{"compound": "Pt4Si5Ge3", "space_group": "P-43m", "method": "DFT-HSE06", "V/N [A^3/atom]": 16.7}
{"compound": "orthorhombic MgLu2O4", "space_group": "Cmce, #64", "method": "DFT-PBEsol", "electron effective mass [m_e]": 0.35}
{"compound": "FeSi-type RuGe", "system": "+2.25% biaxial strain parallel to (111), zero out-of-plane strain", "method": "DFT-r2SCAN", "remark": "doubtful: the gap is so narrow that the bands may be crossed or inverted", "computed minimum direct band gap [eV]": 0.211, "experimental value": "unstrained RuGe (B20 cubic, P213): band gap 0.15 eV (ceramic, electrical resistivity)"}
{"compound": "trigonal Pb2HgSSe2", "space_group": "P3m1, #156", "method": "DFT-r2SCAN", "remark": "without LO-TO splitting", "top zone-centre optical mode [1/cm]": 245}
{"compound": "tetragonal SnGeO2", "space_group": "P4/nmm, #129", "method": "HISS", "computed minimum direct band gap [eV]": 2.967}
{"compound": "tetragonal ZnScSe2", "space_group": "P4/mmm, #123", "system": "with the lattice vectors of MgScSe2", "method": "DFT-r2SCAN", "electron-phonon resistivity at 300 K [micro-ohm cm]": 27.7}
{"compound": "monoclinic Rb2KTlI4", "space_group": "P2/m, #10", "system": "[100] axis strained by +2.4%, remaining dimensions unchanged", "method": "DFT-r2SCAN", "computed minimum direct band gap [eV]": 3.961}
{"compound": "monoclinic Pb3CdSe4", "space_group": "C2/m, #12", "method": "DFT (LDA)", "transverse elastic wave velocity in the polycrystal [km/s]": 1.805, "θD^el [K]": 203.4}
{"compound": "triclinic AsCl2Br", "space_group": "P1, #1", "system": "at a pressure of 2 GPa", "method": "DFT (LDA)", "computed minimum direct band gap [eV]": 1.420}
{"compound": "NbB4", "space_group": "P63/mmc", "method": "PET-OMAD-S (machine-learned potential)", "incompressibility [GPa]": 231}
{"compound": "rhombohedral Ge4SSe3", "space_group": "R-3m, #166", "method": "DFT-PBEsol", "V/N [A^3/atom]": 20.9}
{"compound": "cubic AgInC4N4", "space_group": "P-43m, #215", "method": "vdW-DF3-opt2", "formation enthalpy [eV per atom]": 0.53}